Simulation summary

Task: estimate the evGW0@PBEsol result for SnGe3S4 (Pm, No. 6).
Answer: theoretical band gap 1.42 eV
Experimentally, Ge0.75Sn0.25S (Pnma) has a band gap of 1.4 eV (nanostructure, diffuse reflectance).

Q: What does PBE0 give for Ba2MnTeO6 (Fm-3m, No. 225) (+1.5% (001) biaxial strain) (remark: not the ground state)?
A: The theoretical band gap is 2.90 eV.

Task: estimate the GGA-PBEsol result for CsRbLi2Zn2S4 (C2).
Answer: theoretical band gap 2.74 eV

Task: estimate the r²SCAN result for Ru5Pt (P-6m2, No. 187).
Answer: theoretical band gap 0.00 eV

Q: What does HSE give for InAl4P4As (R3m, No. 160) (+2% uniaxial deformation along [1-100])?
A: The theoretical band gap is 1.83 eV.

Task: estimate the HSEsol result for BaY2O4 (Cmcm).
Answer: theoretical band gap 4.32 eV

Task: estimate the GGA-PBEsol result for Zr3Sb2 (R-3m, No. 166).
Answer: theoretical band gap 0.00 eV
Measurements on Zr3Sb2 (phase not stated) find a band gap of 0 eV (a metal, no gap).

Task: estimate the PBEsol+SOC result for ZnNbCu4 (F-43m) (on the lattice of MgNbCu4).
Answer: theoretical band gap 0.00 eV

Q: What does evGW0@r²SCAN give for MgCdSSe (P3m1, No. 156) (+1% (0001) biaxial strain)?
A: The theoretical band gap is 2.62 eV.

Task: estimate the r²SCAN result for HgSc4As4Se (R3m, No. 160) (-1.5% uniaxial deformation along [11-20]).
Answer: theoretical band gap 1.60 eV

Q: What does RS-DDH give for Y2Sc2AlN5 (Immm, No. 71)?
A: The theoretical band gap is 1.16 eV.

Task: estimate the PBEsol+DMFT result for NbGa (P21/m, No. 11).
Answer: theoretical band gap 0.00 eV